Simulation summary

trigonal Hf2SnSe6 (P-3m1) by PBE+D3(BJ) => calculated band gap 0.30 eV
beta-quartz silicon(IV) oxide, +4.5% axial strain along [1-100] at fixed cross-section by PBE0@PBE => calculated band gap 8.02 eV [measured: unstrained SiO2 (phase not stated): band gap = 9.0 eV (300 K)]
orthorhombic MgZn2O3 (Cmc21), Cmc21 configuration, 33% heteroatomic pairs by DFT (PBEsol) => calculated band gap 1.29 eV [measured: MgZn2O3 (alloy, P63mc): band gap = 3.99 eV (film, optical transmission)]
trigonal W2S3Se (P3m1) by GW (G₀W₀@LDA) (remark: doubtful) => calculated band gap 1.30 eV
rhombohedral BaPbOS (R3m), uniaxially strained by -1% along [0001] by WC => calculated band gap 1.80 eV
orthorhombic K2AgVSe4 (Fddd), (001) in-plane biaxial strain of -3%, no out-of-plane cell relaxation by DFT (PBEsol) => calculated band gap 0.93 eV
rhombohedral Ba2PCl (R-3m), +1.6% axial strain along [11-20] at fixed cross-section by HSE06@PBE => calculated band gap 1.85 eV
monoclinic Mg3SeTe2 (C2/m) by DFT (PBEsol) => calculated band gap 0.44 eV
tetragonal Cu2InAlSe4 (I-4) by DFT (PBEsol) => calculated band gap 0.28 eV
orthorhombic YIn7N8 (Cmmm) by DFT (PBEsol) => calculated band gap 0.00 eV
rhombohedral Co3PdSi4 (R3), +1.5% axial strain along [0001] at fixed cross-section by DFT (PBE) => calculated band gap 0.00 eV
orthorhombic AgCuHgI4 (P222) by r2SCAN+D4 => calculated band gap 0.77 eV
tetragonal K3TaO8 (I-42m), -0.8% (001) biaxial strain by DFT (PBEsol) => calculated band gap 3.15 eV
monoclinic IrPtGeSi (Pm) by AM05 => calculated band gap 0.00 eV
RuOS (Pmn21), +0.8% biaxial strain in the (001) plane by DFT (PBE) => calculated band gap 1.36 eV
rhombohedral Sn3Ge3N8 (R3), (0001) in-plane biaxial strain of -2.4%, no out-of-plane cell relaxation by HSE06@PBE => calculated band gap 2.21 eV
orthorhombic ScGaAlN3 (Imm2) by HSE06 hybrid DFT => calculated band gap 2.95 eV
CaCu5-type LaCo5 (P6/mmm), uniaxially strained by -1.5% along [1-100] by DFT-LDA => calculated band gap 0.00 eV
orthorhombic caesium lead bromide (Amm2) by DFT (PBE) => calculated band gap 1.94 eV
hexagonal Si3P4 (P63/m) by HSE06 hybrid DFT (remark: doubtful: the step to a band edge, which was taken from another method's bands, may not hold here) => calculated band gap 0.55 eV
CuAu-ordered Ga2PAs by PW91+SOC => calculated band gap 1.05 eV [measured: Ga2PAs (alloy, F-43m): band gap = 2.0 eV (300 K)]
hexagonal CsInO2 (P63/mmc), under 4 GPa pressure by HSE06@PBE => calculated band gap 3.81 eV
cubic Ba2SbTaO6 (Fm-3m) by HSEsol => calculated band gap 2.57 eV
tetragonal InPS4 (I-4), -1% (001) biaxial strain by RPBE+D3(BJ) => calculated band gap 2.38 eV [measured: unstrained InPS4 (I-4): band gap = 3.44 eV]
tetragonal BaMnPAs (I4/mmm), +1.6% (110) biaxial strain by DFT (PBEsol) => calculated band gap 0.00 eV
monoclinic Sc2AlGaSiO8 (Cm), +2% (010) biaxial strain by PBE0 => calculated band gap 5.97 eV
monoclinic lanthanum orthotantalate, uniaxially strained by +0.5% along [010] by DFT (PBE) => calculated band gap 3.44 eV
cubic CaTiO3 (Pm-3m) by HSE06 hybrid DFT => calculated band gap 3.27 eV [measured: CaTiO3 (Pnma): band gap = 3.5 eV (powder)]
SnSiCS, freestanding sheet by HSE06 hybrid DFT => calculated band gap 1.13 eV
tetragonal BaNi2As2, uniaxially strained by +2.4% along [110] by DFT (PBEsol) => calculated band gap 0.00 eV [measured: unstrained BaNi2As2 (I4/mmm): band gap = 0 eV (metallic, no gap)]
tetragonal SnZnO2 (P4mm) by PBE+D3(BJ) => calculated band gap 1.46 eV
LiAgGa2 (Fm-3m) by DFT-LDA => calculated band gap 0.00 eV